DFT results

[rVV10] Hf1 Pt4 Se9 Te1 (P3m1, No. 156): average DOS within approximately ±0.4 eV of the Fermi level = 0.294 states/eV per atom
[DFT-r2SCAN] Au1 C2 Li1 (P-6m2, No. 187), point defect Ag_Au, on 1 of 12 sublattice sites: lattice constant a = 3.782 Å, unit-cell edge length c = 5.210 Å, average distance from the impurity site to the 2 nearest atoms = 2.022 Å, ΔV/V (per-atom volumes) = 0.072 %
[HSE12] Ge1 Nb4 Se8 (F-43m, No. 216), (001) surface, t_film = 15.6 Å: calculated band gap = 0.00 eV
[DFT-r2SCAN] Ca1 La2 Mg1 (P4/mmm, No. 123), (110) surface, t_film = 11.3 Å: vacuum work function = 2.92 eV
[DFT (LDA)] La4InGa2 (R-3m) (remark: doubtful: it includes the strain energy of another functional's geometry): formation energy per atom = -0.40 eV per atom
[DFT-HSE06] C6 Nb1 Ta5 (P-3m1, No. 164), point defect Mo_Nb, on 1 of 4 sublattice sites: average DOS within approximately ±0.4 eV of the Fermi level = 0.247 states/eV per atom
[SevenNet-0 (machine-learned potential)] NiAsS (Pca21): volume = 15.2 A^3/atom; vs experiment: NiAsS (P213): volume = 15.34 Å³/atom (diffraction)
[HLE16] Zn3SSe2 (I-4m2): calculated direct gap Eg,dir = 2.796 eV